Al₅P₂As₃ [I4̄m2] by DFT (PBEsol) -> bulk modulus B 78 GPa
TiIr2 [Fd-3m] by r2SCAN meta-GGA -> bulk modulus B 270 GPa
FeCo6Ga3 [P21/m] by DFT (PBEsol) -> bulk modulus B 203 GPa
Hf5CrCo4 [P4/mmm] by PET-OMat-S (machine-learned potential) -> bulk modulus B 142 GPa
Sr2Ag2MnO2Se2 [I4/mmm] by r2SCAN meta-GGA -> bulk modulus B 70 GPa
MgTaCo₆ [P4/mmm] by r2SCAN meta-GGA -> bulk modulus B 181 GPa
LaCuF₆ [R3̄m] by SevenNet-l3i5+D3(BJ) (machine-learned potential) -> bulk modulus B 102 GPa
TiIr₂Al₅ [I4/mmm] by r2SCAN meta-GGA -> bulk modulus B 151 GPa
ZrGe₂ [P6₂22] by DFT (PBEsol) -> bulk modulus B 126 GPa
Ni₂AgIn₂ [P3m1] by MACE-MPA-0 (machine-learned potential) -> bulk modulus B 87 GPa
InAl₃NAs₃ [Pmm2] by BEEF-vdW -> bulk modulus B 74 GPa
NbV2Ge [Ama2] by DFT (PBEsol) -> bulk modulus B 192 GPa
Zn₃STe₂ [Imm2] by DFT (PBEsol) -> bulk modulus B 58 GPa
SrPdCuGe2 [I-4m2] by MACE-MPA-0 (machine-learned potential) -> bulk modulus B 68 GPa
InGaS₂ [P3m1], lattice parameters set to InGaSe₂ values by MACE-MPA-0+D3(BJ) (machine-learned potential) -> bulk modulus B 14 GPa
Sc4As2PSe [P4/mmm] by DFT (PBEsol) -> bulk modulus B 97 GPa
Sc₄Bi₂PSe [P4/mmm] by DFT (PBEsol) -> bulk modulus B 78 GPa
ScZr₄TiPb₄ [P4/m] by r2SCAN meta-GGA -> bulk modulus B 98 GPa
CsCl-type TiRu by DFT (PBEsol) -> bulk modulus B 235 GPa
Mg₂LiAlSe₄ [I4̄2m] by DFT (PBEsol) -> bulk modulus B 43 GPa
SrMoO₄ [I4₁/amd] by r2SCAN meta-GGA -> bulk modulus B 68 GPa; vs experiment: SrMoO4 (I41/a): bulk modulus 73 GPa (from elastic constants compiled in Landolt-Börnstein)
BaSr4O5 [C2/m] by PET-MAD-S 1.6 (machine-learned potential) -> bulk modulus B 87 GPa
V₃IrN [Pm3̄m] by HSE06 hybrid DFT -> bulk modulus B 305 GPa
Ag₇Cd [Fm3̄m], lattice parameters set to Ag₇In values by HSE06 hybrid DFT -> bulk modulus B 81 GPa